1. ordered HfS0.5Se1.5 (space group C2/m), two-dimensional crystal, 1 ML: optB88-vdW ionization energy 5.94 eV
2. Cu2ClI (space group Pmc21), (010) surface, 7.0 Å film: DFT-PBE ionization energy 4.82 eV
3. (11-20) InAlS3 surface (space group R3c), 6.3-Å-thick slab: DFT-PBEsol ionization energy 6.12 eV
4. Pd2TeSe2S, sheet: DFT-HSE06 (remark: doubtful: the step to a band edge, which was taken from another method's bands, may not hold here) ionization energy 5.76 eV
5. (11-20) ScIn2GaO6 surface (space group P-6m2), 5.1-Å-thick slab: DFT-PBE ionization energy 5.73 eV
6. (001) ordered Ge0.25Si0.75 surface (space group P2/m), 20.1-Å-thick slab passivated with hydrogen: revPBE ionization energy 4.34 eV
7. WS2, two-dimensional crystal: DFT-PBE ionization energy 5.72 eV
8. HfSn2S6 (space group R-3), sheet, 2 layers: PBE+D3(BJ) ionization energy 6.80 eV
9. (10-10) wurtzite GaAs surface, 6.9-Å-thick slab: RPBE+D3 ionization energy 4.80 eV; vs experimental value: GaAs (F-43m): ionisation energy 5.5 eV (photoemission threshold)
10. Sn2Ge3SeTe4 (space group Cm), (010) surface, 6.3 Å film: DFT-HSE06 (remark: doubtful: the k-mesh, or the interpolation on it, may be too coarse) ionization energy 4.82 eV
11. (010) ordered Hf0.5Zr0.5O2 surface (space group P21/m), 3.6-Å-thick slab: DFT-PBE ionization energy 6.17 eV
12. (001) rock salt ScN surface (space group Fm-3m), 11.3-Å-thick slab: DFT-PBE ionization energy 3.55 eV
13. 2H-WTe2, two-dimensional crystal, number of layers: 3: vdW-DF-cx ionization energy 4.79 eV
14. tetragonal BiOCl, two-dimensional crystal, 1 ML: PBE+D3(BJ) ionization energy 7.44 eV
15. WSSe (space group Imm2), two-dimensional crystal, 1 ML: r²SCAN+rVV10 ionization energy 5.55 eV
16. Zr2SnPtSe8, two-dimensional crystal: DFT (LDA) ionization energy 5.61 eV
17. Bi2Sb2S3Te3 (space group Cm), (010) surface, 4.1 Å film: DFT-HSE06 ionization energy 5.46 eV
18. (110) ordered Sn0.5Ge0.25Si0.25 surface (space group C2/m), 18.3-Å-thick slab passivated with hydrogen: DFT-r2SCAN ionization energy 4.67 eV
19. cotunnite-type CaH2 (space group Pnma), (010) surface, 5.4 Å film: HSE06@PBE ionization energy 5.16 eV
20. (110) zinc blende CuCl surface, 9.6-Å-thick slab: PBE+D3(BJ) (remark: doubtful: the cells may differ in a second way, such as a distortion that only some of them made, so their differences needn't come from the stated change) ionization energy 5.22 eV
21. ordered In0.5Ga0.5S (space group P63mc), two-dimensional crystal, 1 ML: DFT-r2SCAN (remark: doubtful) ionization energy 6.48 eV
22. (0001) β-Sn3N4 surface, 8.6-Å-thick slab: DFT-r2SCAN ionization energy 5.95 eV; vs experimental value: Sn3N4 (Fd-3m): ionisation energy 5.9 eV (film)
23. (010) alpha-CsSO2F surface, 6.3-Å-thick slab: DFT-PBEsol ionization energy 6.38 eV
24. (010) InAlO3 surface (space group Cc), 6.1-Å-thick slab: PBE+D3 ionization energy 6.37 eV